Computed values

We ran r2SCAN on NiAg in #123 and found that its mean Fermi velocity is 3.353 10⁵ m/s and its largest spin moment on one atom is 0.467 μB.
We ran PBE on B2 TiRh in Pm-3m (remark: doubtful) and found that its mean Fermi velocity is 2.985 10⁵ m/s.
We ran PBE on indium monoselenide (InSe) in #194 (remark: doubtful) and found that its mean Fermi velocity is 5.959 10⁵ m/s.
When TiCo2Sn (Fm-3m) is measured, the ordered moment is 1.03 μB (for Co, Moment per Co). When Heusler TiCo2Sn in #225 is calculated with PBEsol, the mean Fermi velocity is 2.750 10⁵ m/s and the largest spin moment on one atom is 0.996 μB.
When ordered CdS0.5Se0.5 in #123 (at 2 GPa) is calculated with LDA, the mean Fermi velocity is 3.999 10⁵ m/s.
We ran r2SCAN on YPdCd in #216 and found that its mean Fermi velocity is 5.463 10⁵ m/s, its shear modulus (Hill average) is 19.17 GPa, its Young's modulus (Hill average) is 53.07 GPa, its elastic constant C11 is 118.3 GPa, its elastic constant C12 is 55.21 GPa and its elastic constant C44 is 13.57 GPa.
When AlVGe2 in #160 is calculated with PBEsol, the mean Fermi velocity is 2.271 10⁵ m/s.
When MgGePBi in R3m (at 2 GPa) is calculated with PBE, the mean Fermi velocity is 8.170 10⁵ m/s.
We ran RPBE on ordered NiSe0.5S0.5 in #187 and found that its mean Fermi velocity is 3.577 10⁵ m/s.
Measurements on MnTe (P63/mmc) find an ordered moment of 4.62 μB (for Mn, at 2 K, by neutron diffraction, on a single crystal). When MnTe in P63/mmc (+3.6% biaxial strain in the (0001) plane) is calculated with PBEsol, the mean Fermi velocity is 3.099 10⁵ m/s, the largest spin moment on one atom is 3.691 μB, the energy relative to the unstrained cell is 10.38 meV/atom and the mean in-plane stress, positive in tension is 2.433 GPa.
When ordered Ta0.5Nb0.5C in #123 is calculated with TPSS (remark: doubtful), the mean Fermi velocity is 8.548 10⁵ m/s.
We ran LDA on L10 NiCu in #123 (-1% uniaxial strain along [110]) and found that its mean Fermi velocity is 2.986 10⁵ m/s, its energy relative to the unstrained cell is 0.366 meV/atom and its uniaxial stress, positive in tension is -1.054 GPa.
When ordered TiSi0.5Ge0.5 in #187 (-0.8% biaxial strain in the (0001) plane) is calculated with PBEsol, the mean Fermi velocity is 2.958 10⁵ m/s, the energy relative to the unstrained cell is 0.872 meV/atom and the mean in-plane stress, positive in tension is -0.736 GPa.
When AuBiO2 in #99 is calculated with PBE+D3(BJ), the mean Fermi velocity is 2.277 10⁵ m/s.
We ran PBE+SOC on HfMoN2 in #164 and found that its mean Fermi velocity is 3.649 10⁵ m/s.
We ran r²SCAN+rVV10 on Nb2CN in P3m1 (remark: doubtful) and found that its mean Fermi velocity is 3.545 10⁵ m/s.
We ran LDA on BiTe in R-3m (remark: doubtful) and found that its mean Fermi velocity is 11.24 10⁵ m/s.
We ran r²SCAN+rVV10 on PdIn3 in #71 (remark: doubtful) and found that its mean Fermi velocity is 10.31 10⁵ m/s.
When TaTiCN in #156 (on the lattice of TaMoCN) is calculated with PBE (remark: doubtful), the mean Fermi velocity is 3.236 10⁵ m/s.
When AuCu3-type ScIn3 in #221 (-3.6% uniaxial strain along [111]) is calculated with LDA (remark: doubtful), the mean Fermi velocity is 5.632 10⁵ m/s.
When RuRh in #166 (-2.25% biaxial strain in the (11-20) plane) is calculated with PBEsol, the mean Fermi velocity is 6.164 10⁵ m/s.
We ran PBE on Mg2PdZn in #123 (+1% uniaxial strain along [001]) (remark: doubtful) and found that its mean Fermi velocity is 9.315 10⁵ m/s.
When PtHg2 in #123 (-3% uniaxial strain along [110]) is calculated with vdW-DF2 (remark: doubtful), the mean Fermi velocity is 9.784 10⁵ m/s.
When YSn3 in Fm-3m (at 2 GPa) is calculated with LDA (remark: doubtful), the mean Fermi velocity is 6.076 10⁵ m/s.